Computed values

At the r²SCAN level, orthorhombic Zn2TcO4 (Imm2, orthorhombic) shows a theoretical smallest direct gap of 1.49 eV.
At the HSE06 level, orthorhombic ZrSe2S (Pnma, orthorhombic) shows a theoretical smallest direct gap of 1.62 eV.
At the HSE06 level, K2SnSe3 (C2/m) shows a theoretical smallest direct gap of 2.46 eV.
According to HSE06, tetragonal NaLaAu4O8 (I-4, tetragonal) has a theoretical smallest direct gap of 3.25 eV.
At the r²SCAN level, Cs2TlF5 (Cmcm) shows a theoretical smallest direct gap of 3.91 eV.
At the HSE06 level, tetragonal NaMg2GaS4 (I-42m, tetragonal) shows a theoretical smallest direct gap of 4.18 eV.
At the HSE06 level, hexagonal NaAlTiO4 (P-6, hexagonal) shows a theoretical smallest direct gap of 4.00 eV.
At the HSE06 level, orthorhombic rubidium germanium bromide (RbGeBr3) (P2_12_12_1, orthorhombic) shows a theoretical smallest direct gap of 3.87 eV.
According to HSE06+D3, orthorhombic sodium bismuth sulfide (NaBiS2) (Fdd2, orthorhombic) has a theoretical smallest direct gap of 1.62 eV, a mass density of 5.47 g/cc and an energy relative to the most stable decomposition products of 13 meV atom⁻¹. Measurements on NaBiS2 (alloy, Fm-3m) find a band gap of 1.4 eV (nanostructure, optical absorption).
At the HSE06 level, hexagonal SrCuAs (P6_3/mmc, hexagonal) shows a theoretical smallest direct gap of 0.94 eV, a mass density of 5.55 g/cc and an energy relative to the most stable decomposition products of -138 meV atom⁻¹.
According to HSE06, cubic Rb2MgMnF6 (Fm-3m, cubic) has a theoretical smallest direct gap of 6.08 eV.
At the r2SCANh level, tetragonal Cs2CuFeBr6 (I4/mmm, tetragonal) shows a theoretical smallest direct gap of 1.21 eV and a mass density of 4.75 g/cc.
According to GGA-PBE, orthorhombic zirconium oxide (ZrO2) (Pmma, orthorhombic) has a theoretical smallest direct gap of 4.36 eV. In the lab, ZrO2 (monoclinic, P21/c) shows a smallest direct gap of 5.3 eV (electron energy loss spectroscopy).
According to HSE06, orthorhombic HgTeS3 (Pnma, orthorhombic) has a theoretical smallest direct gap of 1.01 eV.
According to HSE06, triclinic KNaPtAs2 (P-1, triclinic) has a theoretical smallest direct gap of 1.45 eV.
At the HSE06+D3 level, PbLu2Se4 (I41/amd) shows a theoretical smallest direct gap of 2.42 eV, a mass density of 7.75 g/cc and an energy relative to the most stable decomposition products of 85 meV atom⁻¹. Experimentally, PbLu2Se4 (orthorhombic, Pnma) has a density of 7.8206 g/cm³ (calculated from X-ray cell).
At the HSE06 level, RbZnSb (P213) shows a theoretical smallest direct gap of 1.54 eV.
According to r2SCANh, cubic Rb3Rh (Fm-3m, cubic) has a theoretical smallest direct gap of 0.66 eV and a mass density of 4.15 g/cc.
At the HSE06 level, rhombohedral RbSrCl3 (R-3, rhombohedral) shows a theoretical smallest direct gap of 6.64 eV.
At the HSEsol level, defect chalcopyrite zinc thiogallate shows a theoretical smallest direct gap of 3.53 eV, a mass density of 3.87 g/cc and an energy relative to the most stable decomposition products of -31 meV atom⁻¹. In the lab, it shows a density of 3.8 g/cm³ (defect chalcopyrite, structure assignment uncertain).
At the HSE06 level, tetragonal magnesium indium telluride (MgIn2Te4) (I-42m, tetragonal) shows a theoretical smallest direct gap of 1.52 eV.
According to HSE06, tetragonal SrHgF4 (I4_1/amd, tetragonal) has a theoretical smallest direct gap of 4.43 eV.
At the HSEsol level, monoclinic SrCaP2Se6 (Pc, monoclinic) shows a theoretical smallest direct gap of 3.18 eV, a mass density of 4.36 g/cc and an energy relative to the most stable decomposition products of 2 meV atom⁻¹.
According to HSE06, monoclinic yttrium metaborate (YB3O6) (C2, monoclinic) has a theoretical smallest direct gap of 6.89 eV, a mass density of 2.91 g/cc and an energy relative to the most stable decomposition products of 13 meV atom⁻¹.
At the GGA-PBE level, orthorhombic CsNi2PdS4 (Cmmm, orthorhombic) shows a theoretical smallest direct gap of 0.20 eV.
According to HSE06, Na2FeO2(OH) (Cc) has a theoretical smallest direct gap of 4.50 eV.
At the r2SCANh level, tetragonal SrSiP2 (I-42d, tetragonal) shows a theoretical smallest direct gap of 2.00 eV and a mass density of 3.21 g/cc.
At the HSE06 level, tetragonal CuIn3P2Te2 (P-4m2, tetragonal) shows a theoretical smallest direct gap of 0.75 eV.
At the HSE06 level, orthorhombic BaLu2MgO5 (Pnma, orthorhombic) shows a theoretical smallest direct gap of 5.08 eV, a mass density of 8.22 g/cc and an energy relative to the most stable decomposition products of 35 meV atom⁻¹.
According to vdW-DF-cx, monoclinic Si(BO3)Cl (Pc, monoclinic) has a theoretical smallest direct gap of 6.35 eV.
According to HSE06, BeCr2S4 (Pnma) has a theoretical smallest direct gap of 1.52 eV and a mass density of 3.47 g/cc.
At the HSE06 level, Rb3LiO2 (P42/mnm) shows a theoretical smallest direct gap of 2.63 eV.